Calculated properties

PBEsol predicts that a (1 0 0)-oriented orthorhombic Ba$_{3}$Pd$_{2}$Ga$_{2}$ surface (Immm) (4.3 Å thick layer) has a work function of 2.83 eV.

PBEsol gives a neutral Ga monovacancy (VGa) (site 5 of 5) in monoclinic Ga$_{5}$AlAs$_{2}$Sb$_{4}$ (Cm) (relative to the pure elements, supercell of 36 atoms) (remark: doubtful) a formation energy of 1.69 eV.

Experimentally, bulk Au4Al (cubic) has a band gap of 0 eV (metallic, no gap). PBEsol gives a (1 0 1)-oriented tetragonal Au$_{4}$Al surface (I4/m) (11.6 Å thick layer) a calculated band gap of 0.00 eV.

r2SCAN predicts that hexagonal TiCo$_{6}$Si$_{6}$ (P6/mmm) has a lattice constant a of 4.813 Å, a lattice constant c of 7.412 Å, a density of 6.365 g/cm³, a mean distance to the nearest neighbour of 2.339 Å and a shortest distance between two atoms of 2.310 Å.

HSE06 predicts that C on the N site (CN) (site 3 of 4) in rhombohedral Ga$_{2}$Al$_{3}$N$_{4}$P (R3m) (1 out of 12) has a density of states within about 0.4 eV of the Fermi level of 0.035 states/eV per atom.

HSE06 gives Ga on the In site (GaIn) in cubic Nb$_{3}$In (Pm$\bar{3}$n) (1 out of 8) a substitution energy of -0.83 eV.

HSE06 gives triclinic Zn$_{7}$Ga$_{3}$ (P$\bar{1}$) a density of states within about 0.4 eV of the Fermi level of 0.222 states/eV per atom.

r²SCAN-L gives a (1 1 0)-oriented half-Heusler CaAuBi surface (19.4 Å thick layer) (remark: doubtful: it includes the strain energy of another functional's geometry) a surface energy of 0.65 J/m2.

MACE-MPA-0 (machine-learned potential) gives monoclinic Y$_{2}$Sc$_{3}$SiTe$_{5}$ (C2/m) a formation energy of -1.21 eV/atom.

RS-DDH gives monoclinic CaGa$_{4}$O$_{7}$ (C2/c) a calculated widest gap near the Fermi level of 5.774 eV and a calculated gap between filled and empty levels of 5.774 eV.

r2SCAN gives S on the Se site (SSe) (site 2 of 3) in a sheet of Hf$_{2}$PtSe$_{3}$Te$_{3}$ (1 out of 9) an ionization energy of 5.10 eV.

SOGGA11 gives Pb substituting for Sn in Ti2ZnSn (P4/mmm) (1 in 8) a substitution energy of 0.74 eV.

r²SCAN+rVV10 predicts that Au substituting for Pd (12-fold site) in HfPd5Al (P4/mmm) (1 in 20) has a density of states within about 0.4 eV of the Fermi level of 0.156 states/eV per atom.

SevenNet-0 (machine-learned potential) gives neutral antisite Pt on the Ta sublattice (PtTa) in tetragonal Ta$_{2}$Pt$_{9}$Ni (P4/mmm) (relative to the pure elements, supercell of 24 atoms) a formation energy of 2.54 eV.

r2SCAN predicts that Ge on the Ta site (GeTa) in hexagonal ditantalum nitride (P$\bar{3}$1m) (1 out of 18) has a lattice constant a of 5.296 Å, a lattice constant c of 4.937 Å, a mean distance from the doped site to its 3 nearest neighbours of 2.427 Å and a change in volume per atom of 0.493 %.

SevenNet-l3i5 (machine-learned potential) gives Ba2Sn2S5O (I4/mmm) a volume of 24.4 Å³/atom.

PET-OMat-S (machine-learned potential) gives Co on the Cu site (CoCu) in tetragonal MoCuAl$_{4}$ (P4/mmm) (1 out of 4) a substitution energy of -0.25 eV.

HISS predicts that the (11-20) surface of HfZr2TiN4 (P-6m2) (4.6 Å film) has a work function of 3.74 eV.

As measured, SrZnO2 (Pnma) has a band gap of 3.95 eV (nanostructure, optical absorption edge). LDA gives a (11$\bar{2}$0)-oriented surface of rhombohedral SrZnO$_{2}$ (strontium zinc oxide) (R$\bar{3}$m) (5.7 Å thick layer) a calculated band gap of 2.05 eV.

HSE06 gives a neutral C interstitial defect (C$_{i}$) in cubic Sr$_{3}$LaFe$_{4}$O$_{12}$ (Im$\bar{3}$m) (40-atom host supercell) (remark: doubtful) a net spin moment of the cell of 38 μB.

r2SCAN predicts that rhombohedral InGa$_{4}$N$_{2}$As$_{3}$ (R3m) has a volume of 18.9 Å³/atom.

PBEsol gives Na substituting for Al in NiAs-type AlAs (P63/mmc) (6.25% Na) a density of states within about 0.4 eV of the Fermi level of 0.332 states/eV per atom.

HSE06 predicts that HfPtSi (P21/m) (remark: doubtful: it includes the strain energy of another functional's geometry) has a formation energy of -1.25 eV/atom.

PBEsol gives a neutral Al interstitial in LaAlTa2O8 (Cm) (24-atom cell) a largest shift of a host atom of 0.810 Å.

r²SCAN+SOC gives hexagonal Ti$_{4}$AuC$_{2}$Sb (P$\bar{6}$m2) a density of states within about 0.4 eV of the Fermi level of 0.599 states/eV per atom.

HSE06 gives Rb4Mg2IClBr6 (C2/m) an energy of mixing from Rb2MgClBr3 and Rb2MgIBr3 in the Immm structure of -0.538 meV/atom.

PBEsol predicts that a (10$\bar{1}$0)-oriented rhombohedral AuIn$_{2}$Sn$_{2}$Sb surface (R$\bar{3}$m) (9.2 Å thick layer) has a surface energy of 0.44 J/m2.

When K7TaAs4 (Pmn21) is measured, the band gap is 1.8 eV. r2SCAN gives orthorhombic K$_{7}$TaAs$_{4}$ (Pmn2$_{1}$) a calculated widest gap near the Fermi level of 1.586 eV and a calculated gap between filled and empty levels of 1.586 eV.

HSE06 predicts that W on the Sc site (WSc) in tetragonal MgSc$_{2}$Al$_{9}$ (P4/mmm) (1 out of 8) has a substitution energy of 2.28 eV.

PBEsol gives a (1 0 0)-oriented orthorhombic Cs$_{2}$RbMnO$_{4}$ surface (Imm2) (15.7 Å thick layer) a net magnetic moment of 0.25 μB/atom.

PBEsol predicts that a (1 0 1)-oriented surface of tetragonal ZrGeO$_{4}$ (zirconium germanate) (I4$_{1}$/a) (13.3 Å thick layer) has a surface energy of 1.62 J/m2.

PBEsol predicts that the (110) surface of RhSnTe (P21/c) (8.8 Å film) has an electron affinity of 4.60 eV.